First-principles data

Q: What does r2SCAN+U give for ScCrF5 [Pnma]?
A: The formation energy is -3.57 eV per atom.

Task: estimate the DFT (r2SCAN) result for In2HfO5 [P2_1/c, no. 14].
Answer: density 8.17 g/cm³, energy above competing phases 73 meV/atom and cohesive energy 5.68 eV/atom

Task: estimate the DFT (r2SCAN) result for a (100)-oriented SnGe7P16 surface [Pm, no. 6].
Answer: surface energy 0.04 J/m²

Task: estimate the DFT (r2SCAN) result for Cu2RuO5 [P-1].
Answer: net magnetic moment 0.00 μB per atom

Q: What does hybrid DFT (HSE06) give for CsFeO2 [P2_12_12_1, no. 19]?
A: The largest atomic moment is 3.71 μB, the magnetisation is 0.00 T and the lead of parallel spins over the best other order is -342 meV per magnetic atom.
When CsFeO2 (Pbca) is measured, the ordered moment is 3.9 μB (for Fe, neutron powder diffraction).

Task: estimate the DFT (r2SCAN) result for CrNi2Ir [I4/mmm, no. 139].
Answer: density 12.53 g/cm³, energy above competing phases 40 meV/atom, cohesive energy 5.06 eV/atom and states at Fermi level 0.83 per eV per atom

Task: estimate the DFT (r2SCAN) result for ReIr7 [P4/mmm, no. 123].
Answer: density 22.34 g/cm³, cohesive energy 7.25 eV/atom and states at Fermi level 0.822 per eV per atom

Task: estimate the HSE06, with r2SCAN's spin-orbit correction result for LiMg2BiTe [R3m] (light: sun, lifetime: 1, gap: HSE06, bands: semilocal).
Answer: calculated band gap in the cell 0.98 eV